ordered In0.5Ga0.5As in R-3m, rhombohedral
functional: r2SCAN+SOC
density of electronic states g(E) within roughly 0.2 eV on either side of the Fermi level: 0.516 states/eV per atom
average Fermi velocity: 7.585 10⁵ m/s

rock-salt LuTe in Fm-3m
functional: PET-OMAD-S (machine-learned potential)
elastic constant C11: 147.5 GPa
elastic constant C12: 26.30 GPa
elastic constant C44: -17.07 GPa

MoNi in P4/mmm, tetragonal
functional: GGA-PBEsol
density of electronic states g(E) within roughly 0.2 eV on either side of the Fermi level: 1.058 states/eV per atom
average Fermi velocity: 3.974 10⁵ m/s
modulus of rigidity (Hill average): 101.6 GPa
Young's modulus E in the Hill approximation: 269.7 GPa
elastic constant C11: 461.9 GPa
elastic constant C12: 114.3 GPa

MgH2O2, sheet
functional: GGA-PBEsol
a: 3.149 Å
thickness t measured between outermost atomic centres: 3.994 Å

BiSbSe3, atomically thin sheet, ε_biax = +1.2% in plane
functional: r²SCAN
strain energy: 2.185 meV/atom
avg. in-plane σ2D (tension > 0): 1.066 N/m

Cs2WBr3I3 in R3m
functional: SevenNet-l3i5 (machine-learned potential)
volume: 41.6 Å3/atom

2H-GaCuO2 in P63/mmc
functional: GGA-PBEsol
remark: without LO-TO splitting
top zone-centre optical mode: 749 1/cm
measured: GaCuO2 (rhombohedral delafossite, R-3m): highest zone-centre phonon = 729 cm⁻¹ (Raman spectroscopy)

TiSiO4 in C2, monoclinic, +1.5% (001) biaxial strain
functional: GGA-PBE
strain energy: 4.324 meV/atom
average in-plane normal stress (+ tensile, − compressive): 2.342 GPa

YAl2 in Fd-3m, cubic, at a pressure of 0.5 GPa
functional: r²SCAN
density of electronic states g(E) within roughly 0.2 eV on either side of the Fermi level: 0.555 states/eV per atom
melting temperature Tm: 1913 K
measured: YAl2 (Fd-3m) at ambient pressure: melting point = 1758 K

alpha-cristobalite SiO2 in P41212, tetragonal, under uniaxial strain of -1% in the [001] direction
functional: GGA-PBE
remark: without LO-TO splitting
top zone-centre optical mode: 1169 1/cm
measured: unstrained SiO2 (P41212): highest zone-centre phonon = 1196 cm⁻¹ (powder, infrared spectroscopy)

LaLuO3 in P-3m1
functional: RPBE
electron band mass: 1.61 m₀

ordered Sn0.5Ge0.5S in Pmc21, orthorhombic
functional: r²SCAN
electron band mass: 0.33 m₀

Rb4ZnPAs in R3m, on the lattice of K4ZnPAs
functional: HSE06@PBE
computed band-gap energy: 1.56 eV

Al7As4Sb3 in R3m, rhombohedral, +1% (0001) biaxial strain
functional: GGA-PBE
volume: 26.7 Å3/atom

CaLa3As3S in P-6m2, hexagonal
functional: GGA-PBEsol
remark: without LO-TO splitting
top zone-centre optical mode: 280 1/cm

Ge4SSe3 in P4/mmm
functional: PET-MAD-S 1.6 (machine-learned potential)
frequency of the lowest Γ-point optical mode (negative values denote imaginary frequencies): -148.8 1/cm

Al3As2Sb in I-4m2, +0.75% uniaxial strain along [001]
functional: GGA-PBE
computed band-gap energy: 1.08 eV

VCoSi in F-43m, cubic
functional: SevenNet-l3i5 (machine-learned potential)
modulus of rigidity (Hill average): 41.05 GPa
Young's modulus E in the Hill approximation: 116.0 GPa
elastic constant C11: 270.5 GPa
elastic constant C12: 197.6 GPa
elastic constant C44: 44.42 GPa
Poisson's ratio (Voigt–Reuss–Hill average): 0.413

Sc2GaAlO6 in Cm
functional: GGA-PBEsol
electron band mass: 0.48 m₀

wurtzite AlN
functional: GGA-PBEsol
a: 3.114 Å
c: 4.984 Å
theoretical density: 3.253 g/cm3
average distance from each atom to its closest neighbor: 1.891 Å
shortest Al–neighbor distance in the first coordination shell: 1.891 Å
longest Al–neighbour distance in the first coordination sphere: 1.904 Å
measured: a = 3.11, c = 4.97 Å (wurtzite), density = 3.28 g/cm³ (substrate ceramic)

Zn3Pb2SiCl18, atomically thin sheet
functional: PBEsol+D3(BJ)
ΔHf: -1.03 eV/atom

ordered Ba0.5Ca0.5F2 in R-3m, rhombohedral
functional: GGA-PBEsol
elastic constant C33: 118.7 GPa
elastic constant C44: 35.47 GPa

WTeO6 in P4/mbm
functional: PET-OMAD-S (machine-learned potential)
volume: 13.7 Å3/atom

ordered W0.75Mo0.25S0.5Se1.5 in Pm, monoclinic, under uniaxial strain of +1.5% in the [010] direction
functional: GFN1-xTB (tight binding)
remark: doubtful
electron band mass: 0.83 m₀

TiS2, atomically thin sheet
functional: HSE
electron affinity: 5.43 eV

CsAgF2 in P4/mmm, tetragonal
functional: PET-MAD-S 1.6 (machine-learned potential)
modulus of rigidity (Hill average): 7.32 GPa
Young's modulus E in the Hill approximation: 20.66 GPa
elastic constant C11: 47.06 GPa
elastic constant C12: 45.21 GPa
elastic constant C13: 22.56 GPa
elastic constant C33: 74.01 GPa

In3P2Sb in P3m1
functional: DFT-LDA
frequency of the lowest Γ-point optical mode (negative values denote imaginary frequencies): 32.57 1/cm

RuIr2NbO8 in Cmm2, orthorhombic, +0.5% (001) biaxial strain
functional: GGA-PBEsol
density of electronic states g(E) within roughly 0.4 eV on either side of the Fermi level: 0.437 states/eV per atom
strain energy: 0.473 meV/atom
average in-plane normal stress (+ tensile, − compressive): 1.609 GPa

Ta3V3B8 in Cm, monoclinic, -3.6% biaxial strain in (001), no Poisson relaxation
functional: r²SCAN
density of electronic states g(E) within roughly 0.4 eV on either side of the Fermi level: 0.307 states/eV per atom
strain energy: 63.37 meV/atom
average in-plane normal stress (+ tensile, − compressive): -32.12 GPa

Hf3NbO8 in Cmmm, orthorhombic
functional: MACE-MPA-0 (machine-learned potential)
volume: 10.8 Å3/atom

Hf3S4Se2 in P-3m1
functional: rev-vdW-DF2
volume: 22.9 Å3/atom

Si3Ge5 in P3m1
functional: GGA-PBEsol
ΔHf: 0.02 eV/atom